First-principles data

| crystal | space group | method | remark | formation enthalpy [eV per atom] | measured |
|---|---|---|---|---|---|
| Ga5P3As2 | Cm | PET-OMat-S (machine-learned potential) | - | -0.38 | - |
| β-tin(II) sulfide | - | SevenNet-0 (machine-learned potential) | doubtful: it includes the strain energy of another functional's geometry | -0.44 | SnS (Pnma): formation enthalpy = -100 kJ/mol (298 K) |
| LiMn2O4 | Imma | DFT (PBEsol) | not the ground state | -1.72 | LiMn2O4 (Fd-3m): formation enthalpy = -1381 kJ/mol (298 K) |
| defect chalcopyrite cadmium thiogallate | I4̄, No. 82 | PET-OMAD-S+D3(BJ) (machine-learned potential) | - | -0.79 | - |